DFT results

crystal & symmetry & case & theory & remark & result & lab value \\
\hline
Fe$_3$Mn & R$\bar{3}$m & - & LDA & - & theoretical density 8.942 g/cm3; nearest-neighbor distance averaged over all atoms 2.360 Å; lattice constant a 7.787 Å; unit cell dimension c 2.360 Å; average of the 8 shortest interatomic distances from the Mn site 2.376 Å & - \\
zinc silicon nitride (ZnSiN$_2$) & P3m1 & - & LDA & - & conduction-band effective mass 0.28 m0 & - \\
ordered Hf$_{0.5}$Zr$_{0.5}$SiO$_4$ & I$\bar{4}$ & - & PBEsol+U & - & computed E$_g$^dir 4.397 eV & - \\
iron(II,III) oxide (Fe$_3$O$_4$) & F$\bar{4}$3m & - & PET-OMat-S (machine-learned potential) & - & average volume per atom 11.2 Å3/atom & volume 10.56 Å³/atom (diffraction) \\
VAsCl & Amm2 & (100) plane strained biaxially by -1.5% & vdW-DF & - & magnetic moment per atom 0.02 Bohr magnetons per atom & - \\
ordered Sn$_{0.125}$Si$_{0.375}$Ge$_{0.5}$ & I$\bar{4}$2m & - & r²SCAN & - & average volume per atom 22.9 Å3/atom & - \\
ordered Si$_{0.5}$Sn$_{0.5}$ & P3m1 & under biaxial strain of -1.5% in the (0001) plane, other dimensions fixed & GGA-PBEsol & - & computed electronic band gap 0.27 eV & - \\
ordered KCl$_{0.5}$Br$_{0.5}$ & P4/mmm & - & GGA-PBE & without LO-TO splitting & top zone-centre optical mode 131 1/cm & - \\
Ge$_8$Si$_7$C & Cm & at 2 GPa & GGA-PBE & - & average volume per atom 20.1 Å3/atom & - \\
SrSc2SnO6 & R32 & at 12 GPa & rigid-ion Morse (force field) & - & average volume per atom 12.0 Å3/atom & - \\
MgGa$_2$S$_2$Se$_2$ & C2 & (001) plane strained biaxially by +1.5% & GGA-PBEsol & - & conduction-band effective mass 0.21 m0 & - \\
MoCrO$_6$ & Amm2 & (001) plane strained biaxially by +2.4% & GGA-PBEsol & - & computed E$_g$^dir 1.983 eV & - \\
LaLiOS & P4/nmm & - & GGA-PBE & without LO-TO splitting & top zone-centre optical mode 499 1/cm & - \\
MgMnZnN$_3$ & Cc & FM spin arrangement & GGA-PBE & - & average volume per atom 11.8 Å3/atom & - \\
HfZr$_2$Nb$_2$N$_5$ & I4mm & at 20 GPa & MS2 & - & computed electronic band gap 0.00 eV & - \\
K$_3$As$_5$O$_9$ & P31m & - & MACE-MPA-0 (machine-learned potential) & - & average volume per atom 21.1 Å3/atom & - \\
SRO (SrRuO$_3$) & I4/mcm & - & GGA-PBE & - & formation energy -1.78 eV/atom & - \\
Ta$_2$NbPN$_2$ & Pm & - & GGA-PBEsol & - & electronic density of states near the Fermi level (within about 0.2 eV) 0.243 states/eV per atom & - \\
A-type scandium oxide & - & - & MACE-MPA-0+D3(BJ) (machine-learned potential) & - & average volume per atom 11.0 Å3/atom & Sc2O3 (Ia-3): volume 11.80 Å³/atom (diffraction) \\
ZrSnS$_4$ & Pc & - & r²SCAN & - & harmonic mean of the directional hole effective masses 0.645 m0 & - \\
ordered BeZn$_{0.5}$Cd$_{1.5}$O$_3$ & P1 & - & SevenNet-0+D3(BJ) (machine-learned potential) & - & Hill shear modulus 35.34 GPa; Young's modulus E in the Hill approximation 96.65 GPa; polycrystalline Poisson's ratio ν (Hill average) 0.367; polycrystalline longitudinal elastic wave velocity v$_l$ 5.315 km s⁻¹; polycrystalline shear wave velocity 2.433 km s⁻¹; θ$_D$^el 356.8 K & - \\
ordered In$_{0.75}$Al$_{0.25}$N & Pm & -2% axial strain in the [100] direction & GGA-PBEsol & - & harmonic mean of the directional hole effective masses 0.205 m0; elastic strain energy 3.746 meV per atom; uniaxial normal stress (compression negative) -4.079 GPa & - \\
27R-silicon carbide & - & - & GFN1-xTB (tight binding) & - & average volume per atom 11.3 Å3/atom & volume 10.34 Å³/atom (27-layer polytype, diffraction) \\
InGaO3 & R32 & +1.2% biaxial strain in the (0001) plane & RPBE & - & elastic strain energy 3.518 meV per atom; mean in-plane stress σ$_∥$ (positive = tensile) 3.795 GPa & - \\